Simulation summary

crystal; space group; system; measured; theory; remark; result
hexagonal LiIBr2; No. 194; -; -; HISS; -; volume per atom 31 Å3/atom
InGaAlVAs4; Pm; -; -; r²SCAN; -; "lattice parameter along the a axis 7.029 Å; b-axis length 4.102 Å; c-axis length 7.134 Å; theoretical density 4.791 g cm⁻³; mean nearest-neighbour distance 2.481 Å; angle β between the conventional lattice vectors a and c 108.7 °"
tetragonal CrCo5; No. 123; -; -; MACE-MPA-0 (machine-learned potential); -; "elastic stiffness coefficient c44 142.0 GPa; Poisson's ratio (Voigt–Reuss–Hill average) 0.292; polycrystalline longitudinal sound velocity 6.260 km/s; shear sound speed (polycrystalline) 3.395 km/s; elastic-constant Debye temperature TD 509.8 K"
rhombohedral HfSn3S5Se3; No. 160; -; -; r²SCAN; -; harmonic mean of the directional hole effective masses 0.509 m_0
BeHgS2; P-4m2; -0.75% uniaxial strain along [001]; -; r²SCAN; -; "lattice parameter along the a axis 3.723 Å; c-axis length 5.637 Å; theoretical density 5.818 g cm⁻³; mean nearest-neighbour distance 2.253 Å; minimum first-shell coordination distance d_min of Hg 2.540 Å; maximum distance from Hg to its first-shell neighbors 2.540 Å"
orthorhombic ordered Mg0.5Zn0.5Te; No. 26; -; -; PBEsol; without LO-TO splitting; highest optical phonon frequency at Γ 258 cm^-1
Ti4PdHg; P4/mmm; -; -; SevenNet-l3i5 (machine-learned potential); -; incompressibility 130 GPa
trigonal Cr6S; No. 162; -; -; BLYP; -; N(E) within ~0.2 eV of EF 1.165 states/eV per atom
tetragonal LaYP2; No. 123; -; -; PET-MAD-S 1.6 (machine-learned potential); -; "arithmetic mean of the Voigt and Reuss shear moduli 53.95 GPa; isotropic Young's modulus in the Voigt–Reuss–Hill (VRH) scheme 131.4 GPa; elastic stiffness coefficient c11 144.1 GPa; elastic stiffness coefficient c12 67.00 GPa; elastic stiffness coefficient c13 21.67 GPa; elastic stiffness coefficient c33 190.7 GPa"
tetragonal TiNi2Ga; No. 123; -; -; PBEsol; -; "lowest ω_opt(Γ) (< 0 if imaginary) 146.8 cm^-1; phonon resistivity ρph perpendicular to c at room temperature 79.81 μΩ·cm; phonon-limited resistivity along the c axis at room temperature 76.32 μΩ·cm; total EPC strength λ 1.115; electron mean free path (EMFP) at room temperature 2.385 nm"
orthorhombic WRh; No. 51; -; -; r²SCAN; -; E_f -0.1 eV atom⁻¹
NbO2; P63/mmc; -; NbO2 (I41/a): formation enthalpy -794.24 kJ/mol; HSE06+D3(BJ); -; E_f -2.2 eV atom⁻¹
black orthorhombic cesium lead triiodide; -; under uniaxial strain of -2.4% in the [100] direction, other dimensions fixed; -; PBEsol; -; lowest ω_opt(Γ) (< 0 if imaginary) 17.83 cm^-1
monoclinic Rb2BiSbO4; No. 5; [100] axis strained uniaxially by +1.5%; -; r²SCAN; -; "maximum distance from Bi to its first-shell neighbors 2.310 Å; mean transverse strain ε_trans -0.561 %"
tetragonal TiTa2Nb3; No. 123; [110] axis strained uniaxially by +3%; -; optB86b-vdW; -; N(E) within ~0.2 eV of EF 1.685 states/eV per atom
hexagonal ordered Mg0.75Zn0.25O; No. 187; -; -; PBEsol; -; volume per atom 11 Å3/atom
orthorhombic ordered Mg0.25Cd0.75Se0.5S0.5; No. 35; -; -; HSE06; -; calculated E_gap 2.2 eV
CsBrF2; R-3m; +1.5% biaxial strain in the (0001) plane, other dimensions held; -; vdW-DF-C09; -; "elastic strain energy 1.419 meV per atom; mean biaxial stress (tension positive) 0.672 GPa"
wurtzite indium phosphide; No. 186; biaxial ε∥ = -2.4%, (11-20) plane; unstrained InP (F-43m): volume 25.27 Å³/atom (diffraction); PBEsol; -; volume per atom 25 Å3/atom
InBN2; P-4m2; -; -; PET-MAD-S 1.6+D3(BJ) (machine-learned potential); without LO-TO splitting; highest optical phonon frequency at Γ 913 cm^-1
orthorhombic ordered Sc0.8Ga0.2N; No. 71; -; -; PBEsol; without LO-TO splitting; highest optical phonon frequency at Γ 658 cm^-1
CaIn2O4; Fd-3m; -; -; HSE06; doubtful: it includes the strain energy of another functional's geometry; E_f -2.0 eV atom⁻¹
hexagonal ScAgAl; No. 187; -; -; PBEsol; -; volume per atom 18 Å3/atom
Na4Mg2Zn2SbAs3; Fmm2; -; -; PBEsol; doubtful: the cell and its end members may not have kept one structure; enthalpy of mixing ΔH_mix from the P-4m2 end members Na2MgZnAs2 and Na2MgZnSb2 8.669 meV per atom
tetragonal MgPdZn2; No. 123; -; -; LDA+SOC; -; "N(E) within ~0.2 eV of EF 0.285 states/eV per atom; average band velocity magnitude at EF 10.90 10⁵ m/s"
hexagonal Mg2LaZnP3; No. 194; -; -; HSE06; -; "calculated smallest valence-to-conduction band gap at the same k-point 2.046 eV; harmonic mean of the directional hole effective masses 0.299 m_0; arithmetic mean of the Voigt and Reuss shear moduli 39.94 GPa; isotropic Young's modulus in the Voigt–Reuss–Hill (VRH) scheme 100.2 GPa; elastic stiffness coefficient c11 139.6 GPa; elastic stiffness coefficient c12 41.02 GPa"
tetragonal PtAu2Zn; No. 119; -; -; HSEsol; -; calculated E_gap 0.0 eV
trigonal Cd2HgZn3Se6; No. 156; lattice parameters set to Cd2HgZn3S6 values; -; LDA; -; calculated E_gap 0.4 eV
ZrGeO4; Cmmm; -0.8% biaxial strain in the (010) plane; -; AM05; -; "elastic strain energy 3.079 meV per atom; mean biaxial stress (tension positive) -5.374 GPa"
trigonal Rb2PbCl6 (rubidium hexachloroplumbate); No. 164; -; -; PBEsol; without LO-TO splitting; highest optical phonon frequency at Γ 265 cm^-1
Rb2NaNbSe4; I-42m; -; -; SevenNet-0 (machine-learned potential); -; "arithmetic mean of the Voigt and Reuss shear moduli 4.03 GPa; isotropic Young's modulus in the Voigt–Reuss–Hill (VRH) scheme 11.03 GPa; elastic stiffness coefficient c11 27.35 GPa; elastic stiffness coefficient c12 7.14 GPa; elastic stiffness coefficient c13 6.87 GPa; elastic stiffness coefficient c33 29.26 GPa"
monoclinic W3Pt; No. 10; -; -; MACE-MPA-0 (machine-learned potential); -; maximum zone-centre phonon frequency ω_max of the modelled cell 131.7 cm^-1